formula	space group	case	theory	remark	result	expt.
SnTiGe₂Te₂	P4mm, #99	+1.2% uniaxial strain along [001]	LDA	-	lowest optical phonon frequency at Γ (imaginary shown as negative) 32.11 cm^-1	-
TiTa₂W₃	P3̄m1, #164	-	SCAN+rVV10	-	density of states within about 0.2 eV of the Fermi energy 0.982 states/eV per atom	-
Sc2SiTe	R-3m	+2% biaxial strain in the (10-10) plane	PBEsol	-	lowest optical phonon frequency at Γ (imaginary shown as negative) 134.4 cm^-1	-
NiCu₂Pt	P4/mmm, #123	-	HSE06	-	calculated electronic band gap 0.00 eV	-
scheelite-type scandium vanadate	-	+2% biaxial strain in the (110) plane, other dimensions held	r2SCAN	without LO-TO splitting	highest Γ-point phonon frequency 822 cm^-1	unstrained ScVO4 (I41/a): highest zone-centre phonon 826.1 cm⁻¹ (powder, Raman)
TaV₂W₃	Amm2, #38	-	MS-PBEl	-	density of states within about 0.2 eV of the Fermi energy 0.818 states/eV per atom	-
ZrNbAl₄	F4̄3m, #216	+1% biaxial strain in the (001) plane, other dimensions held	PBEsol	-	lowest optical phonon frequency at Γ (imaginary shown as negative) 134.0 cm^-1	-
Ag2ZnSiS4	I-4	-	PBEsol	-	lowest optical phonon frequency at Γ (imaginary shown as negative) 32.31 cm^-1; mean electronic dielectric constant ε∞ 6.934; n_avg (long-wavelength limit, mean over directions) 2.633; ne − no -0.070	-
PbAl₂S₄	I422, #97	-	SG4	-	formation enthalpy -0.87 eV/atom	-
NaLi₂InP₂	P3̄m1, #164	-	PBEsol	-	electron effective mass 0.38 m₀	-
CoSi (cobalt monosilicide)	Pnma, #62	-0.5% uniaxial strain along [010]	GFN1-xTB (tight binding)	doubtful: it relaxed to a cell whose proportions differ from the given one's by over 8%	E_strain 0.079 meV per atom; σ (uniaxial, tension positive) -0.323 GPa	-
GaAl₄As₅	I4̄, #82	-	PBEsol	-	calculated electronic band gap 1.35 eV	-
GaAl3N4	R3m	on the lattice of InAl3N4	r2SCAN	without LO-TO splitting	highest Γ-point phonon frequency 758 cm^-1	-
Mg₂Sn₂Se₃Te	Cm, #8	-	PBEsol	-	average nearest-neighbor distance around Mg (CN = 6) 2.860 Å	-
Ta3NbCo4Ge4	P-43m	-	PBEsol	-	volume 15.0 Å³ per atom	-
Mo₄PdSi₅	P4/mmm, #123	-	PBEsol	without LO-TO splitting	highest Γ-point phonon frequency 301 cm^-1	-
Ba₄H₄At₃Cl	I4mm, #107	-	PBEsol	-	static dielectric constant 10.3	-
HfTa₂V₃C₃	P3m1, #156	-	PBEsol	-	volume 12.5 Å³ per atom	-
Cd₂MgS₂Te	P3m1, #156	-	r2SCAN	-	calculated electronic band gap 0.62 eV	-
GeSb₂Te₄ (GST124)	R3m, #160	-1% biaxial strain in the (0001) plane	rVV10	-	lowest optical phonon frequency at Γ (imaginary shown as negative) 32.08 cm^-1	-
AlHfIr2	Fm-3m	on the lattice of MgHfIr2	AM05	-	density of states within about 0.2 eV of the Fermi energy 0.900 states/eV per atom; mean magnitude of the group velocity on the Fermi surface 3.085 10⁵ m/s	-
ZnAlSbS	R3m, #160	-	mBEEF	-	volume 24.9 Å³ per atom	-
AcHgO₆I	P312, #149	+3% biaxial strain in the (0001) plane, other dimensions held	r2SCAN	-	static dielectric constant 18.1	-
AgBiSTe	R3m, #160	-	r2SCAN	-	volume 25.8 Å³ per atom	-
Ca₅Pd	P6̄2m, #189	-	SCAN+rVV10	-	density of states within about 0.2 eV of the Fermi energy 0.797 states/eV per atom	-
Mg₅ZnO₆	R32, #155	+0.5% biaxial strain in the (0001) plane	PET-OMat-S (machine-learned potential)	-	E_strain 0.402 meV per atom; average in-plane stress (tensile positive) 1.115 GPa	-
Ag₃Ga	Pm3̄m, #221	+0.8% biaxial strain in the (111) plane	PET-OMat-S (machine-learned potential)	-	volume 17.7 Å³ per atom	-
TiRhAl	P63/mmc	-	HISS	without LO-TO splitting	highest Γ-point phonon frequency 340 cm^-1	-
WMo₂O₈	P3̄m1, #164	+3% biaxial strain in the (0001) plane	LDA	-	density of states within about 0.4 eV of the Fermi energy 0.316 states/eV per atom	-
RbSnH	P2₁/m, #11	-	PBEsol	-	lowest optical phonon frequency at Γ (imaginary shown as negative) 60.43 cm^-1	-
2H delafossite YCuO₂	-	+1.6% uniaxial strain along [0001]	PBEsol+U	-	volume 15.0 Å³ per atom	-
TaOI3	C2/m	-	PBEsol	doubtful: it includes the strain energy of another functional's geometry	formation enthalpy -1.39 eV/atom	-